Computed values

## cristobalite-type BAsO₄
r²SCAN results
thermal expansion coefficient along the a axis at 300 K: 7.9 ppm/K
coefficient of linear thermal expansion (CLTE) parallel to b at 300 K: 7.9 ppm/K
αc(300 K): -0.2 ppm/K

## orthorhombic SiO₂ in C222₁
r²SCAN results
thermal expansion coefficient along the a axis at 300 K: 9.8 ppm/K
coefficient of linear thermal expansion (CLTE) parallel to b at 300 K: -2.2 ppm/K
αc(300 K): -12.2 ppm/K
measured: SiO2 (P3221): linear thermal expansion coefficient 7.43 10⁻⁶/K (along c, at 293 K, from an analysis of published data); SiO2 (quartz, P3121): linear thermal expansion coefficient 14 10⁻⁶/K (in the basal plane, 273 to 373 K)